Simulation summary

compound  space group  lab value  method  formation energy [eV per atom]
Ta3Nb4Rh  P4/mmm  -  r2SCAN meta-GGA  -0.13
Ba2Ag3ZnBi4  P-4m2  -  r2SCAN+rVV10  -0.47
Sr4PdAu2  Cm  -  r2SCAN meta-GGA  -0.65
TlPb2BrCl4  C2/m  -  r2SCAN+rVV10  -1.30
Y3Cu4Si2  C2/m  -  r2SCAN meta-GGA  -0.55
La3Ag2Al7  R-3m  -  r2SCAN meta-GGA  -0.50
SrAg6Zn6  Immm  -  r2SCAN meta-GGA  -0.14
CrB-type CaSi  Cmcm  formation enthalpy -99.21 kJ/mol (powder, 298 K, Knudsen effusion mass spectrometry and microbalance)  r2SCAN meta-GGA  -0.61
HfNi9Ga2  P4/mmm  -  r2SCAN meta-GGA  -0.35
YIn2GeTe4  P2/m  -  r2SCAN+rVV10  -0.63
K2Hg2(SO3)Cl4  P21/m  -  r2SCAN meta-GGA  -1.42
Ag3CrF7  Cmmm  -  r2SCAN+U  -1.93
Ba2PtAgN  P4/mmm  -  r2SCAN+rVV10  -0.57
Ag2InF6  P21/c  -  r2SCAN meta-GGA  -1.90
C4H12Cl2CoN20  P4nc  -  r2SCAN+rVV10  -0.09
MgPt5Bi  P4/mmm  -  r2SCAN meta-GGA  -0.40
C8H18N4O6  P21/c  -  r2SCAN+rVV10  -0.52
TlLu2F7  Cmmm  -  r2SCAN meta-GGA  -3.90
Au2CdAt4  I-42m  -  r2SCAN+rVV10  -0.07
Ca8AuBi5  I-4  -  r2SCAN+rVV10  -1.01
TiH2I3  P63/mmc  -  r2SCAN+U+rVV10  -0.59
YPtSi  Pnma  -  r2SCAN meta-GGA  -1.28
Ce3Pd3Bi4  I-43d  -  r2SCAN+rVV10  -0.89
filled skutterudite TbFe4P12  -  -  r2SCAN meta-GGA  -0.54
SrIrSbO6  P-31c  -  r2SCAN meta-GGA  -1.71
TiPd2Bi  P4/mmm  -  r2SCAN meta-GGA  -0.41
Pt5Zn3  Cmmm  -  r2SCAN meta-GGA  -0.50
Tl6ReCl12  R-3  -  r2SCAN+rVV10  -1.02
Zr2TiZn6  P6/mmm  -  r2SCAN meta-GGA  -0.29
YbPt2B  P6222  -  r2SCAN meta-GGA  -0.99
Zr5InBi3  P63/mcm  -  r2SCAN meta-GGA  -0.48
Hf5Co4In  P4/mmm  -  r2SCAN meta-GGA  -0.36